| formula | space group | system | theory | remark | result | measured |
|---|---|---|---|---|---|---|
| CrSbS<sub>3</sub> | - | atomically thin sheet | HSE03 | doubtful: this k-mesh is coarse for a metal | work function 5.60 eV | - |
| monoclinic AlSbP<sub>2</sub>I<sub>2</sub> | P2/m | - | PBEsol | - | density of states within about 0.2 eV of the Fermi level 0.421 states/eV per atom | - |
| GaS | - | atomically thin sheet | r2SCAN | - | ionization potential 6.50 eV | - |
| PdHg2Zn | Pmm2 | +3% biaxial strain in the (001) plane | PBEsol | - | lattice constant a 3.178 Å; lattice constant b 4.628 Å; lattice constant c 4.791 Å; density 13.50 g/cm³; mean distance to the nearest neighbour 2.789 Å; shortest distance from Hg to its first shell of neighbours 2.781 Å | - |
| trigonal TiLaO<sub>3</sub> | P-3m1 | - | r2SCAN | - | net magnetic moment 0.00 μB per atom | TiLaO3 (phase not stated): saturation moment per atom = 0.0014 μB (4.2 K, weak ferromagnet) |
| cubic PbSnSr<sub>2</sub>O<sub>6</sub> | Fm-3m | - | PBE | - | formation energy -1.86 eV per atom | - |
| monoclinic Hg<sub>3</sub>K<sub>2</sub>Ge<sub>2</sub>S<sub>8</sub> | C2 | -3% uniaxial strain along [100] | PBEsol | - | energy relative to the unstrained cell 1.173 meV/atom; uniaxial stress, positive in tension -0.440 GPa | - |
| tetrataenite (NiFe) | - | - | PBE | - | density of states within about 0.2 eV of the Fermi level 0.614 states/eV per atom; mean Fermi velocity 4.614 10⁵ m/s; spin polarisation near the Fermi level -28.79 %; largest spin moment on one atom 2.560 μB | NiFe (alloy, Fm-3m): ordered moment = 2.6 μB (for Fe, neutron diffuse scattering) |
| Al3AsSb2 | I-4m2 | - | PBE | doubtful: it includes the strain energy of another functional's geometry | formation energy -0.25 eV per atom | - |
| MnCo2 | P-3m1 | +2% uniaxial strain along [1-100] | LDA | - | volume 9.9 Å³ per atom | - |
| orthorhombic IrCo<sub>5</sub>MoW | Amm2 | - | PET-OMat-S (machine-learned potential) | - | bulk modulus 255 GPa | - |
| orthorhombic ordered Mg<sub>0.5</sub>Zn<sub>0.5</sub>Se<sub>0.25</sub>Te<sub>0.75</sub> | Pmm2 | +1.8% shear strain between [001] and [010] | PBE0@PBE | - | theoretical smallest direct gap 2.748 eV | - |
| orthorhombic ordered PbZr<sub>0.5</sub>Ti<sub>0.5</sub>O<sub>3</sub> | Pmm2 | -1% biaxial strain in the (010) plane | LDA | - | theoretical smallest direct gap 2.196 eV | - |
| Sc2AlBiO6 | R3 | - | SevenNet-0 (machine-learned potential) | without LO-TO splitting | highest zone-center phonon frequency 625 cm⁻¹ | - |
| rocksalt CsF | Fm-3m | at 1 GPa | PBEsol | - | mean electron effective mass 0.39 electron masses | - |
| rhombohedral Cr<sub>2</sub>O<sub>3</sub> | R-3c | - | PBE | not the ground state | net magnetic moment 1.20 μB per atom | - |
| orthorhombic AlAg<sub>6</sub>As | Pmm2 | - | MACE-MPA-0 (machine-learned potential) | - | shear modulus (Hill average) 19.36 GPa; Young's modulus (Hill average) 53.84 GPa; Poisson's ratio (Hill average) 0.391; longitudinal speed of sound in a polycrystal 3.506 km/s; transverse speed of sound in a polycrystal 1.486 km/s; elastic Debye temperature 191.8 K | - |
| trigonal ordered Sn<sub>0.125</sub>Si<sub>0.875</sub>C | P3m1 | +1.5% uniaxial strain along [11-20] | PBE | - | lattice constant a 3.161 Å; lattice constant c 20.71 Å; density 3.778 g/cm³; mean distance to the nearest neighbour 1.905 Å; shortest distance from Sn to its first shell of neighbours 2.058 Å; longest distance from Sn to its first shell of neighbours 2.214 Å | - |
| In4P3Cl3 | P-1 | -2% biaxial strain in the (001) plane | PBE+D3(BJ) | - | lattice constant a 4.064 Å; lattice constant b 6.666 Å; lattice constant c 8.819 Å; density 4.602 g/cm³; mean distance to the nearest neighbour 2.539 Å; shortest distance from Cl to its first shell of neighbours 2.593 Å | - |
| rock-salt SnAs | Fm-3m | - | MACE-MPA-0 (machine-learned potential) | - | volume 23.9 Å³ per atom | - |
| orthorhombic FeNi<sub>3</sub> | Pmmn | - | EAM (force field) | - | volume 10.5 Å³ per atom | FeNi3 (Pm-3m): volume = 11.14 Å³/atom (diffraction) |
| Si | - | - | Tersoff (force field) | - | volume 20.0 Å³ per atom | volume = 20.02 Å³/atom (diffraction) |
| rhombohedral ordered CdSe<sub>0.5</sub>Te<sub>0.5</sub> | R-3m | on the lattice of Sn2SeTe | LDA | without LO-TO splitting | highest zone-center phonon frequency 105 cm⁻¹ | - |
| trigonal ordered Ta<sub>0.25</sub>Nb<sub>0.75</sub>SSe | P3m1 | +3.6% biaxial strain in the (0001) plane | PBE+D3(BJ) | doubtful: the average over energy may be far from the value at the Fermi level itself, and can even change the other way | density of states within about 0.4 eV of the Fermi level 0.692 states/eV per atom | - |